Calculated properties

Compound  Space group  Case  Functional  Remark  Result  measured
InBiO₄  P2/c  -  PBEsol  -  lowest optical phonon at the zone centre (negative if imaginary) 99.16 cm⁻¹  -
PdAuPtSn2  P3m1  -  BLYP  -  density of states within about 0.2 eV of the Fermi level 0.302 states/eV per atom  -
Ba3Sr3P3ICl2  Cm  -  HSE06  doubtful: it includes the strain energy of another functional's geometry  energy of mixing from BaSrPCl and BaSrPI in the R3m structure 13.98 meV/atom  -
indium(II) sulfide  Pnnm  -  PET-OMAD-S (machine-learned potential)  -  volume 23.1 Å³/atom  volume 23.29 Å³/atom (diffraction)
Ca2HfZrSbP3  Pm  -0.5% biaxial strain in the (001) plane  PBEsol  -  computed band gap 0.00 eV  -
ZrTaPt  P4/nmm  -  PBEsol  -  density of states within about 0.2 eV of the Fermi level 0.742 states/eV per atom; shear modulus (Hill average) 35.13 GPa; Young's modulus (Hill average) 98.62 GPa; elastic constant C11 217.6 GPa; elastic constant C12 143.1 GPa; elastic constant C13 157.0 GPa  -
ordered Sn₀.₃Si₀.₇  I-4m2  biaxially strained by -1.5% in the (001) plane, cell otherwise fixed  r2SCAN  -  computed band gap 0.00 eV  -
Pt2CuIn  I4/mmm  -  LAK  -  density of states within about 0.2 eV of the Fermi level 0.271 states/eV per atom; mean Fermi velocity 9.943 10⁵ m/s  -
KHO  P2₁  -  r2SCAN  -  static dielectric constant 7.7  -
CaZn2Si  R-3m  -  PET-MAD-S 1.6 (machine-learned potential)  -  shear modulus (Hill average) 34.10 GPa; Young's modulus (Hill average) 83.97 GPa; elastic constant C11 132.8 GPa; elastic constant C12 35.49 GPa; elastic constant C13 20.02 GPa; elastic constant C33 74.71 GPa  -
Rb₂LiBi  Cmcm  -1% (001) biaxial strain  r2SCAN  -  computed band gap 0.78 eV  -
La₂Ag₂SiSn  P3m1  -  PET-OMat-S (machine-learned potential)  -  formation energy -0.59 eV/atom  -